Computed values

Within DFT (r2SCAN), a Ni-for-Co substitution in Co2Cu (P-3m1, #164) (1-in-18 replacement) (remark: doubtful: it includes the strain energy of another functional's geometry) is found to have a substitution energy of -0.05 eV.
the (10-10) wurtzite AlN surface (10.8 Å thick layer) was studied in HSE06@PBE, where its computed smallest direct gap equals 4.040 eV. Experiment gives bulk AlN (adamantine, P63mc) a band gap of 6.2 eV (300 K).
Within DFT (PBE), a Ni-for-Co substitution in CoAl3 (Pm-3m, #221) (x_Ni = 25%) is found to have a density of states within about 0.4 eV of the Fermi level of 0.419 states/eV per atom.
A nanosheet of PbSn2O3 (P2_1/m, #11) (1L) was studied in rev-vdW-DF2, where its formation energy equals -1.31 eV per atom.
RhCu2Ni (Pmm2, #25) was studied in DFT (r2SCAN), where its computed band gap equals 0.00 eV.
Within DFT (PBE), the (001) NaCl-type HfC surface (11.6 Å thick layer) is found to have a surface energy of 1.73 J/m². When HfC (phase not stated) is measured, the mean surface energy is 2.13 J/m² (1723 K, multiphase equilibrium).
A neutral Se-on-W antisite (next to 6 Se) in W2SSe3 (P3m1) (24-atom cell) was studied in hybrid DFT (HSE06) (remark: doubtful), where its net spin moment of the cell equals 0.500 μB and its largest spin moment on one atom equals 0.123 μB.
A nanosheet of TaS2 (R-3m, #166) (3L) was studied in DFT-LDA, where its density of states within about 0.2 eV of the Fermi level equals 0.494 states/eV per atom.
Within PET-OMAD-S (machine-learned potential), the (11-20) surface of alpha-Ti (P63/mmc) (8.8 Å film) is found to have a surface energy of 2.00 J/m². When Ti (P63/mmc) is measured, the mean surface energy is 1.7 J/m².
Within DFT (PBEsol), a Ge-for-Si substitution in stishovite (SiO2) (P4_2/mnm, #136) (1-in-8 replacement) is found to have a computed widest gap near the Fermi level of 4.413 eV and a computed gap between filled and empty levels of 4.413 eV. In experiments on undoped SiO2 (P42/mnm), the optical gap is 8.75 eV (single crystal, 290 K, optical absorption threshold).
Within DFT (PBEsol), the (100) CoFe surface (Cmmm, #65) (8.4 Å thick layer) (remark: doubtful) is found to have a density of states within about 0.2 eV of the Fermi level of 1.059 states/eV per atom and a spin polarisation near the Fermi level of -64.31 %.
Within SevenNet-0 (machine-learned potential), the (10-10) Mg3Li2Au surface (P-3m1, #164) (8.0 Å thick layer) is found to have a surface energy of 0.61 J/m².
the (010) PbSn3O8 surface (Cmmm, #65) (6.8 Å thick layer) was studied in DFT (PBEsol), where its ionization energy equals 7.66 eV.
the (100) Li2AgSb surface (Cmcm, #63) (8.1 Å thick layer) was studied in PBE+D3(BJ) (remark: doubtful: it includes the strain energy of another functional's geometry), where its surface energy equals 0.71 J/m².
Within DFT (PBE), L10 NiAu is found to have a volume of 14.4 Å³ per atom.
The neutral Mo vacancy in MoTaS4 (P-6m2, #187) (24-atom simulation cell) was studied in DFT-LDA, where its density of states within about 0.4 eV of the Fermi level equals 0.694 states/eV per atom.